When RuAu4 in R-3m (+1.5% biaxial strain in the (0001) plane) is calculated with SevenNet-0 (machine-learned potential), the cell volume per atom is 17 Å^3/atom.
We ran SevenNet-0 (machine-learned potential) on Al2 O6 Pb1 Zr1 in #123 and found that its bulk modulus is 199 GPa.
We ran GGA-PBE on HfRuSe4 in P4/mmm and found that its computed VBM–CBM gap is 0.0 eV.
We ran GGA-PBE on Bi1 Cl2 N2 Sb1 in #65 (under 4.5 GPa pressure) and found that its N(E) within ~0.2 eV of E_F is 0.243 states/eV per atom.
We ran CHGNet 0.3.0 (machine-learned potential) on As2 Cd1 in #98 and found that its cell volume per atom is 26 Å^3/atom.
When Mo2 S5 Se3 W2 in #156 is calculated with rVV10, the cell volume per atom is 20 Å^3/atom.
We ran GGA-PBEsol on TiO₂-II and found that its unit-cell edge length a is 4.541 Å, its b lattice parameter is 5.498 Å, its length of lattice vector c is 4.886 Å, its crystal density is 4.349 g/cm3, its average nearest-neighbor distance is 1.871 Å and its shortest Ti nearest-neighbor distance is 1.871 Å. Experiment gives it a = 4.531, b = 5.501, c = 4.906 Å (powder, on the paper's own axes) and a density of 4.37 g/cm³ (srilankite).
We ran GGA-PBEsol on Be3 Na2 S4 in #187 and found that its enthalpy of formation is -0.9 eV atom⁻¹.
We ran SevenNet-0+D3(BJ) (machine-learned potential) on YAlO3 in R3m and found that its cell volume per atom is 13 Å^3/atom. Measurements on YAlO3 (P63/mmc) find a volume of 12.34 Å³/atom (diffraction).
We ran HSE06@PBE on Al3 B3 N4 P2 in #38 and found that its computed E_g^dir is 1.955 eV.
When B2 Co1 Ni1 in #11 is calculated with r2SCAN meta-GGA, the N(E) within ~0.2 eV of E_F is 0.435 states/eV per atom.
When Ca1 Mg1 Se8 W2 in #82 is calculated with GGA-PBEsol, the cell volume per atom is 26 Å^3/atom.